{"compound": "LiSmS₂", "space_group": "R3̄m", "system": "+2.25% shear strain between [0001] and [11-20]", "method": "HISS", "magnetization M [μ_B/atom]": 1.25}
{"compound": "LaPtN", "space_group": "P42/mmc", "method": "DFT (r2SCAN)", "near-Fermi-level density of states (DOS, window half-width ≈ 0.2 eV) [states/eV per atom]": 0.422, "unscreened plasma energy averaged over polarisation directions [eV]": 1.843, "unscreened plasma energy in the basal plane [eV]": 1.910, "c-axis Drude plasma frequency [eV]": 1.699, "ρ_0λ averaged over transport directions [10⁻¹⁶ Ω m²]": 45.08, "basal-plane ρλ [10⁻¹⁶ Ω m²]": 39.03}
{"compound": "Mg₃Zn₄O₇", "space_group": "R3m", "system": "+3% biaxial strain in the (0001) plane, other dimensions held", "method": "DFT (r2SCAN)", "calculated lowest direct band-gap energy E_dir [eV]": 1.667}
{"compound": "AuIn", "space_group": "Pm-3m", "method": "DFT (LDA)", "V/N [Å^3/atom]": 19.4}
{"compound": "Zr₅Hg", "space_group": "P4/mmm", "method": "r²SCAN+SOC", "enthalpy of formation [eV atom⁻¹]": -0.11}
{"compound": "Cd4Hg2Se2TeS3", "space_group": "C2", "method": "hybrid DFT (HSE06)", "V/N [Å^3/atom]": 28.3}
{"compound": "MgBi2F12", "space_group": "P-1", "method": "r²SCAN+rVV10", "V/N [Å^3/atom]": 13.2}
{"compound": "WMo₂S₂Se₄", "space_group": "Cm", "method": "PET-MAD-S 1.6+D3(BJ) (machine-learned potential)", "remark": "without LO-TO splitting", "top zone-centre optical mode [cm⁻¹]": 402}
{"compound": "Zr₂SSe₃", "space_group": "P3̄m1", "method": "DFT (r2SCAN)", "electron effective mass m* [m₀]": 0.50}
{"compound": "RbKSeS", "space_group": "P3m1", "method": "rMS-RPBEl", "V/N [Å^3/atom]": 39.2}
{"compound": "eta-Mn3N2", "space_group": "I4/mmm", "system": "+1.5% biaxial strain in the (001) plane", "method": "DFT (r2SCAN)", "out-of-plane strain ε_⊥ for the (001) orientation [%]": -0.400}
{"compound": "KAg₂SbSe₄", "space_group": "I4̄2m", "method": "rev-vdW-DF2", "calculated energy gap [eV]": 0.00}
{"compound": "HfTiSe₂Te₂", "space_group": "P3̄m1", "system": "+1% uniaxial strain along [11-20]", "method": "rVV10", "remark": "without LO-TO splitting", "top zone-centre optical mode [cm⁻¹]": 249}
{"compound": "CsKLi₂ZrSe₄", "space_group": "P2", "method": "hybrid DFT (HSE06)", "calculated energy gap [eV]": 3.39}
{"compound": "SrTiBr₆", "space_group": "R3̄m", "method": "DFT (PBEsol)", "mean high-frequency relative permittivity": 3.258, "orientationally averaged refractive index in the long-wavelength limit": 1.805}
{"compound": "Mg₂Sb₂O₇", "space_group": "C2/m", "method": "HSEsol", "calculated energy gap [eV]": 4.03}
{"compound": "NiB", "space_group": "Pnma", "method": "TM", "V/N [Å^3/atom]": 7.9, "lab value": "NiB (Cmcm): volume = 8.02 Å³/atom (diffraction)"}
{"compound": "BeZn₄Se₅", "space_group": "I4̄", "method": "hybrid DFT (HSE06)", "calculated energy gap [eV]": 2.89}
{"compound": "LuFeO₃", "space_group": "R3̄c", "method": "DFT (PBEsol)", "remark": "doubtful", "enthalpy of formation [eV atom⁻¹]": -2.36}
{"compound": "LaHfBiO6", "space_group": "P312", "method": "DFT (r2SCAN)", "enthalpy of formation [eV atom⁻¹]": -2.65}
{"compound": "Cs3K2AgSb2", "space_group": "R-3m", "method": "PET-OMAD-S (machine-learned potential)", "B_0 [GPa]": 14}
{"compound": "HgZnSSe", "space_group": "R3m", "system": "-0.5% biaxial strain in the (0001) plane", "method": "optPBE-vdW", "remark": "without LO-TO splitting", "top zone-centre optical mode [cm⁻¹]": 273}
{"compound": "BaSrAu₄Ag₂Zn₄", "space_group": "C2/m", "system": "at 1.5 GPa", "method": "vdW-DF-cx", "near-Fermi-level density of states (DOS, window half-width ≈ 0.4 eV) [states/eV per atom]": 0.365}
{"compound": "Li₂ZnCl₂Br₂", "space_group": "Cmmm", "method": "DFT (PBEsol)", "lowest Γ-point phonon frequency excluding acoustic modes (imaginary reported as negative) [cm⁻¹]": 66.44, "mean high-frequency relative permittivity": 3.646, "orientationally averaged refractive index in the long-wavelength limit": 1.909}
{"compound": "Hg₅S₄Te", "space_group": "R3m", "method": "hybrid DFT (HSE06)", "remark": "doubtful: it includes the strain energy of another functional's geometry", "enthalpy of formation [eV atom⁻¹]": -0.20}
{"compound": "Mo₂InC", "space_group": "R3m", "method": "BEEF-vdW", "calculated energy gap [eV]": 0.00}
{"compound": "Ca₂NF", "space_group": "Fd3̄m", "method": "DFT (r2SCAN)", "mean high-frequency relative permittivity": 4.033, "orientationally averaged refractive index in the long-wavelength limit": 2.008, "birefringence (n_e − n_o)": 0.000}
{"compound": "SnGe3SeTe3", "space_group": "Pm", "system": "-0.5% biaxial strain in the (001) plane", "method": "rVV10", "energy difference ΔE with respect to the unstrained lattice [meV per atom]": 0.315, "⟨σ_∥⟩ (tension positive) [GPa]": -0.341}
{"compound": "In₂Al₂N₃As", "space_group": "Pm", "method": "OFR2", "enthalpy of formation [eV atom⁻¹]": -0.36}
{"compound": "PdSn2", "space_group": "Fm-3m", "method": "r²SCAN+SOC", "calculated energy gap [eV]": 0.00, "lab value": "PdSn2 (phase not stated): band gap = 0 eV (a metal, no gap)"}
{"compound": "Mg₄ZnO₅", "space_group": "R3̄m", "system": "+1.6% biaxial strain in the (0001) plane", "method": "r²SCANh", "calculated lowest direct band-gap energy E_dir [eV]": 5.023}
{"compound": "TiCoAl", "space_group": "I4mm", "system": "-1.5% uniaxial strain along [001]", "method": "DFT (r2SCAN)", "lattice parameter along the a axis [Å]": 2.836, "lattice parameter c [Å]": 9.961, "ρ [g/cc]": 5.546, "average nearest-neighbor distance [Å]": 2.489, "minimum first-shell distance around Ti [Å]": 2.528, "longest Ti–neighbour distance in the first coordination sphere [Å]": 2.979}